Computed values

Calculations on Cd2Al2S2Se3 (P-3m1) with rev-vdW-DF2 yield an electron effective mass of 0.14 m₀.

With PET-OMat-S (machine-learned potential), we obtain for Ag2Cu4Al (R3m) a formation energy of 0.05 eV/atom.

Calculations on Ti2Co6B (Fm-3m) with WC yield a net magnetization of 0.10 Bohr magnetons per atom.

Calculations on palladium silicide (Pd2Si) (P63/mmc) (at 10 GPa) with r²SCAN yield a density of states N(E) averaged over approximately E_F ± 0.2 eV of 0.394 states/eV per atom.

Calculations on Mg2Cd2SSe2Te (Amm2) with GGA-PBEsol yield a volume of 27.6 Å³/atom.

With optB88-vdW, we obtain for Mn2NiMoO6 (R3) (remark: doubtful) a formation energy of -1.79 eV/atom.

Calculations on tin ditelluride (SnTe2) (P63mc) (-3% uniaxial strain along [0001]) with r²SCAN+D3(BJ) yield a volume of 31.2 Å³/atom.

With BEEF-vdW, we obtain for Mn4GaGe3 (R3) a density of states N(E) averaged over approximately E_F ± 0.2 eV of 0.784 states/eV per atom, a spin polarization near the Fermi level of 18.16 % and a largest local magnetic moment (spin contribution) of 1.995 μB.

Measurements on CoGeO3 (C2/c) find a volume of 11.11 Å³/atom (diffraction). With r²SCAN+rVV10, we obtain for cobalt metagermanate (CoGeO3) (R32) a volume of 9.7 Å³/atom.

With optPBE-vdW, we obtain for Co3Al2 (P4/mmm) a formation energy of -0.45 eV/atom.

With GGA-PBEsol, we obtain for MgZn3Te4 (P3m1) a min. optical phonon freq. at Γ (imag. as negative) of 32.05 cm-1.

With GGA-PBEsol, we obtain for Mn2Mo3Pt2Ni3 (P4/mmm) (+2% biaxial strain in the (110) plane) (remark: doubtful: a reported test of magnetic order or of stability may not show what is said of it) a largest local magnetic moment (spin contribution) of 3.377 μB.

With GGA-PBEsol, we obtain for Mo3Te4 (R-3) (-0.8% biaxial strain in the (11-20) plane) an elastic strain energy of 0.535 meV per atom and a half-trace of the in-plane stress tensor (compression negative) of -0.506 GPa.

With optB88-vdW, we obtain for C3H12AlN (R3m) (at 3 GPa) (remark: doubtful) an electron effective mass of 1.86 m₀.

With r²SCANh, we obtain for CS14 (R-3m) (at 1 GPa) a calculated band-gap energy of 3.33 eV.

With PBEsol+DMFT, we obtain for MnCr2SiSe6 (R3) (+1% biaxial strain in the (0001) plane) a maximum long-time d-shell magnetic moment in the paramagnetic phase of 4.385 μB and a largest unscreened (instantaneous) d-shell local moment of 4.439 μB.

Calculations on W2Mo2SeTe7 (P3m1) (-1% uniaxial strain along [1-100]) with evGW0@PBEsol yield a calculated band-gap energy of 0.98 eV.

Calculations on VTl2F4 (I4/mmm) (-3% biaxial strain in the (110) plane) with BEEF-vdW yield a net magnetization of 0.43 Bohr magnetons per atom.

With GFN1-xTB (tight binding), we obtain for In2Al5P3As4 (R3m) a volume of 22.8 Å³/atom.

With RPA@PBEsol, we obtain for Ru5Ir (Cmmm) (remark: doubtful: it includes the strain energy of another functional's geometry) a formation energy of 0.06 eV/atom.

Experiment gives C34H42N6NiS4 (P-1) at ambient pressure a volume of 10.96 Å³/atom (296 K, diffraction). Calculations on C34H42N6NiS4 (P-1) (at 1.5 GPa) with r²SCAN+D3(BJ) yield a volume of 9.0 Å³/atom.

Calculations on PdS2I6 (P-1) with SOGGA11-X yield a calculated band-gap energy of 3.16 eV.

Calculations on In3GaTeSe2S (P2/m) (+1.5% shear strain between [100] and [010]) with HSE06+D3 yield an average nearest-neighbor distance ⟨d_NN⟩ of 2.566 Å, a shortest S–neighbor distance in the first coordination shell of 2.421 Å and a longest S bond length in the first coordination shell of 2.578 Å.

As measured, unstrained W (Im-3m) has a volume of 15.85 Å³/atom (298 K, diffraction). With LDA, we obtain for tungsten (W) (Fd-3m) (+2.25% biaxial strain in the (001) plane) a volume of 16.3 Å³/atom.